Simulation summary

## orthorhombic AgLiO₂ (Pmna, no. 53)
MACE-MPA-0 (machine-learned potential) results
volume per atom: 12.3 Å³/atom

## monoclinic COSn₄ (P2/m, no. 10)
DFT-PBEsol results
lowest ω_opt(Γ) (< 0 if imaginary): -128.2 cm⁻¹

## monoclinic Ga₂S₂Te (Cc, no. 9)
DFT-PBEsol results
electron effective mass m*: 0.25 m_e

## orthorhombic PtW₅ (Cmmm, no. 65)
DFT-r2SCAN results
remark: without LO-TO splitting
highest optical phonon frequency at Γ: 202 cm⁻¹

## tetragonal GeSi₂W₃ (P4/mmm, no. 123)
LDA (VWN) results
D(E) averaged from about 0.2 eV below to about 0.2 eV above EF: 0.948 states/eV per atom

## orthorhombic HfMo₃Nb₆Zr₂ (Cmmm, no. 65)
MACE-MPA-0 (machine-learned potential) results
modulus of rigidity (Hill average): 29.83 GPa
Young's modulus (Voigt–Reuss–Hill average): 84.41 GPa
frequency of the highest optical mode at Γ in the computed cell: 198.5 cm⁻¹
mixing energy relative to HfNb₂Mo and ZrNb₂Mo in the P4/mmm structure: 0.629 meV/atom
polycrystalline Poisson's ratio ν (Hill average): 0.415
longitudinal wave velocity of the polycrystalline aggregate: 4.759 km s⁻¹

## hexagonal MnSe₂ (P6₃/mmc, no. 194), at the lattice parameters of VSe₂
DFT-PBEsol results
D(E) averaged from about 0.2 eV below to about 0.2 eV above EF: 0.772 states/eV per atom
electron spin polarization in an energy window around EF: -18.13 %
maximum local spin moment: 3.020 μB
lab value: unstrained MnSe2 (cubic, Pa-3): ordered moment = 5 μB (for Mn, 4.2 K)

## rhombohedral S₂W, under 1.5 GPa
HSE06+D3(BJ) results
volume per atom: 16.3 Å³/atom
lab value: S2W (R3m) at ambient pressure: volume = 17.74 Å³/atom (diffraction)

## Pb3CdSe3Te (R3m)
optB88-vdW results
elastic modulus C13: 34.93 GPa
elastic modulus C33: 67.57 GPa
elastic modulus C44: 24.53 GPa
polycrystalline Poisson's ratio ν (Hill average): 0.322
longitudinal wave velocity of the polycrystalline aggregate: 3.069 km s⁻¹
transverse sound velocity vt of the polycrystalline aggregate: 1.574 km s⁻¹

## ReO3-type CaF₆Zr
DFT-PBEsol results
volume per atom: 19.3 Å³/atom

## trigonal ordered AgIn₀.₅Ga₀.₅O₂ (P-3m1, no. 164)
DFT-PBEsol results
remark: doubtful
mean clamped-ion dielectric constant: 5.987
directionally averaged long-wavelength refractive index: 2.447

## tetragonal AlLiSe₂ (I4/mcm, no. 140)
GW (G0W0@HSE06) results
calculated minimum direct band gap: 4.184 eV
lab value: AlLiSe2 (Pna21): band gap = 3.6 eV (powder, optical band gap)